Computed values

A sheet of As (Cmce) (3 layers) was studied in r2SCAN, where its workfunction equals 4.25 eV. As measured, As (R-3m) has a work function of 4.79 eV (photoelectric).
Cl_Se in a sheet of WMoS2Se2 (with 12.5% chlorine and +2.25% equibiaxial strain in the sheet plane) was studied in PBEsol (remark: doubtful), where its workfunction equals 4.11 eV.
a CaSb2(100) slab (Cmcm) (d_slab = 11.4 Å) was studied in PBE, where its workfunction equals 3.73 eV.
Within PBE, a (110) film of Zr2PtCu (about 9 Å thick, with Ag for the outermost Cu) is found to have a workfunction of 3.75 eV.
a TaNb2C3(10-10) slab (P-3m1) (d_slab = 8.2 Å) was studied in PBE, where its workfunction equals 4.08 eV.
Within PBE, a thin (010)-oriented layer of WRe (~9 Å thick ({110} of the parent cubic lattice), outermost Re replaced by Mo) is found to have a workfunction of 4.73 eV.
a MnP-type PdGe(010) slab (d_slab = 3.6 Å) was studied in PBEsol, where its workfunction equals 4.82 eV.
Within LDA, a WMnAs(100) slab (P4/nmm) (d_slab = 9.4 Å) (remark: doubtful) is found to have a workfunction of 4.73 eV.
Within LDA, an α-LaC2(110) slab (d_slab = 11.2 Å) is found to have a workfunction of 2.80 eV.
an ordered W0.5Mo0.5(100) slab (Cmmm) (d_slab = 7.9 Å) was studied in PBEsol, where its workfunction equals 4.16 eV.
Within PBEsol, Sb_S in a sheet of Nb2CS2 (25% Sb doping) (remark: doubtful) is found to have a workfunction of 5.59 eV.
a Fe2SbAsS2(010) slab (P-1) (d_slab = 10.8 Å) was studied in PBEsol (remark: doubtful), where its workfunction equals 4.64 eV.
a PtPdSe4(010) slab (P2_1/c) (d_slab = 11.6 Å) was studied in LDA, where its workfunction equals 5.23 eV.
Within AM05, a thin (100)-oriented layer of ordered Hg0.5Zn0.5F2 (~10 Å thick ({110} of the parent tetragonal lattice), outermost F replaced by Br) is found to have a workfunction of 5.78 eV.
The (11-20) surface of Ru2Ni (P-3m1) (5.3 Å film) was studied in PBE, where its workfunction equals 4.50 eV.
a CaMg(11-20) slab (R-3m) (d_slab = 7.4 Å) was studied in PBE, where its workfunction equals 2.66 eV.
Within r2SCAN, a PbSnSTe(100) slab (Pmmn) (d_slab = 6.5 Å) is found to have a workfunction of 4.05 eV.
Within PBEsol, a ThFe2CSi(100) slab (Cmcm) (d_slab = 3.9 Å) is found to have a workfunction of 4.06 eV.
a TiCrAlC(10-10) slab (P-3m1) (d_slab = 5.1 Å) was studied in PBEsol (remark: doubtful), where its workfunction equals 4.41 eV.
Within LDA, a thin (001)-oriented layer of WNbSi4 (ca. 12 Å thick, outermost silicon exchanged for arsenic) is found to have a workfunction of 4.96 eV.
a L10-ordered MnGa(110) slab (d_slab = 15.3 Å) was studied in PBEsol, where its workfunction equals 4.46 eV.
Within PBE, the (001) surface of TiVSi4 (P2/c) (8.1 Å film) is found to have a workfunction of 4.14 eV.
Within PBEsol, the (11-20) surface of TaC (P63/mmc) (3.7 Å film) is found to have a workfunction of 3.94 eV. In experiments on TaC (Fm-3m), the work function is 4.38 eV.
Within PBE, a Rh(001) slab (Fm-3m) (d_slab = 23.0 Å) is found to have a workfunction of 5.08 eV. When Rh (fcc, Fm-3m) is measured, the work function is 4.98 eV (298 K).